Calculated properties

Task: estimate the BLYP result for CoSc<sub>2</sub> [I4/mcm].
Answer: formation energy per atom -0.3 eV per atom
Experiment gives it a formation enthalpy of -80.09 kJ/mol (powder, direct synthesis calorimetry).

Task: estimate the PBE0 result for tungsten ditelluride [Pmn2<sub>1</sub>].
Answer: formation energy per atom -0.2 eV per atom
As measured, WTe2 (Pmn21) has a formation enthalpy of -38 kJ/mol (single crystal, 298.15 K, fluorine combustion calorimetry).

Q: What does r2SCAN+D4 give for neodymium tetraboride [P4/mbm]?
A: The formation energy per atom is -0.6 eV per atom.
Measurements on it find a formation enthalpy of -266 kJ/mol (give or take 0.016, at 298 K).

Task: estimate the B3LYP result for hexagonal lanthanum bromide [P6<sub>3</sub>/m].
Answer: formation energy per atom -2.3 eV per atom
In the lab, LaBr3 (P63/m) shows a formation enthalpy of -907.2 kJ/mol.

Task: estimate the PBE+D3 result for tetragonal KO2 [I4/mmm].
Answer: formation energy per atom -0.9 eV per atom
In experiments on it, the formation enthalpy is -280 kJ/mol, or -0.968 eV/atom (tetragonal CaC2 type, 298 K).

Q: What does rev-vdW-DF2 give for tetragonal magnesium fluoride?
A: The formation energy per atom is -3.7 eV per atom.
When MgF2 (P42/mnm) is measured, the formation enthalpy is -1124.2 kJ/mol (sellaite, 298.15 K).

Q: What does r2SCAN+rVV10 give for D88 Si<sub>3</sub>Zr<sub>5</sub>?
A: The formation energy per atom is -0.9 eV per atom.
When it is measured, the formation enthalpy is -613 kJ/mol.

Task: estimate the RPA result for orthorhombic calcium chloride [Pnnm] (on the r2SCAN+rVV10 structure).
Answer: formation energy per atom -2.7 eV per atom
When it is measured, the formation enthalpy is -190 kcal/mol.